According to r2SCAN+D3(BJ), a 2D sheet of orthorhombic Sb2Se3 (Pnma) (2 layers) has an ionization energy of 5.22 eV. Measurements on Sb2Se3 (orthorhombic, Pbnm setting, Pnma) find an ionisation energy of 5.13 eV ((100) face, XPS valence band edge and secondary electron cut-off).
At the HSE06@PBE level, ZrSn2S6 (C2/m) shows a calculated band gap of 1.56 eV.
At the PBE level, a (110)-oriented surface of orthorhombic HfGeTe4 (Cmc2_1) (11.5 Å film) shows an ionization energy of 4.76 eV.
According to r2SCAN, orthorhombic TaWN2 (Pmn2_1) has a density of states within about 0.2 eV of the Fermi level of 0.470 states/eV per atom.
At the r2SCAN level, a (001)-oriented surface of zabuyelite (Li2CO3) (C2/c) (5.6 Å film) (remark: doubtful: it includes the strain energy of another functional's geometry) shows a surface energy of 0.26 J/m2.
At the PET-OMat-S (machine-learned potential) level, monoclinic PdRuIrNiSi8 (P2/m) shows a formation energy of -0.35 eV/atom.
At the PBEsol level, a neutral Cl vacancy in FeAsCl (Pmn21) (24-atom cell, from the pure elements) shows a formation energy of 3.08 eV.
At the PBE+D3(BJ) level, trigonal ZrSn2SSe5 (P3m1) shows a lattice constant a of 3.785 Å and a lattice constant c of 18.07 Å.
According to r2SCAN+rVV10, monoclinic TiMoGe2Si2 (C2) has a density of states within about 0.4 eV of the Fermi level of 0.361 states/eV per atom.
According to PBE, tetragonal AgZr2 (I4/mmm) has a density of states within about 0.2 eV of the Fermi level of 0.629 states/eV per atom and a mean Fermi velocity of 4.060 10⁵ m/s.
According to PBE+D3(BJ), hexagonal W4Sn3MoS16 (P-6m2) has a formation energy of -0.55 eV/atom.
According to PBEsol, a sheet of 3R-NbSe2 (R3m) (2 layers) (remark: doubtful: the result may have an error that comes from the set-up or the analysis) has a work function of 5.61 eV. As measured, NbSe2 (P63/mmc) has a work function of 5.9 eV.